Calculated properties

At the r2SCAN+rVV10 level, CaTe [P6_3/mmc, hexagonal] shows a density of 4.31 g/cm³, an energy above competing phases of 42 meV/atom and a cohesive energy of 4.24 eV/atom. Experiment gives CaTe (B1, Fm-3m) a density of 4.33 g/cm³. Experiment gives CaTe (Fm-3m) a cohesive energy of 662 kJ/mol (heats of formation). According to r2SCAN+rVV10, a Ba3In4Bi4(0 1 3) slab [Immm, orthorhombic] has a surface energy of 0.53 J/m2. According to DFT (PBEsol), B11 TiAu has a density of 12.37 g/cm³, an energy above competing phases of -10 meV/atom and a states at Fermi level of 0.51 per eV per atom. At the hybrid DFT (HSE06) level, Pb6SiO8 [P6_3mc, hexagonal] shows a calculated band gap of 3.34 eV. According to DFT (r2SCAN), YBiGeO5 [Pbca, orthorhombic] has a calculated band gap of 4.06 eV. At the r2SCAN, harmonic level, ZnTi4N3 [P6_3/mmc, hexagonal] shows a lowest optical phonon at Γ (negative if imaginary) by r2SCAN of 54 cm⁻¹, a highest phonon at Γ without the LO shift by r2SCAN of 594 cm⁻¹, a lowest phonon among the waves that double the cell (negative if imaginary) by r2SCAN of 32 cm⁻¹, a most imaginary phonon (negative, or 0 if there is none) by r2SCAN of -25 cm⁻¹ and a top of the phonon spectrum by r2SCAN of 617 cm⁻¹. According to DFT (r2SCAN), the (130) surface of Ta3GeN [Cmcm] has an adsorption energy of whole NH3 in r2SCAN of -1.11 eV. According to DFT (r2SCAN), TiAl [R-3m, rhombohedral] (remark: the magnetic order is undecided) has a largest atomic moment of 0.59 μB, a magnetisation of 0.28 T and a size of the spin polarisation at Fermi level of 13 %. According to DFT (r2SCAN), ZrTi2N [Cmmm, orthorhombic] has a mean linear thermal expansion at 300 K in the full quasi-harmonic approximation by r2SCAN of 6.0 10⁻⁶/K and a share of the positive part of the expansion at 300 K that modes with a negative Grüneisen parameter cancel, by r2SCAN of 0.00 %. At the r2SCAN+U level, a Mg2Fe2ZrTi(PO4)6(2-1-16) slab [R3, rhombohedral] (remark: perhaps lowered by a distortion) shows a surface energy of 0.82 J/m2. According to r2SCAN+rVV10, β-Ga2Se3 has a volume of 24.6 Å³/atom. Experiment gives it a volume of 24.56 Å³/atom (diffraction). According to DFT (r2SCAN), a Co8RuGe8Te7(1 0 -1) slab [P1, triclinic] (remark: may be polar) has a surface energy of 0.82 J/m2. At the DFT (r2SCAN) level, Ag2CdGeTe2Se2 [C2, monoclinic] shows a formation energy of -0.29 eV/atom. According to DFT (r2SCAN), yavapaiite-type BaTi(PO4)2 has a magnetic moment of 0.00 μB/atom. At the r2SCAN+rVV10 level, Sc4InS6 [Cmcm, orthorhombic] shows a volume of 20.3 Å³/atom. At the DFT (r2SCAN) level, Lu12OsTa3O28 [C2, monoclinic] shows a magnetic moment of 0.00 μB/atom.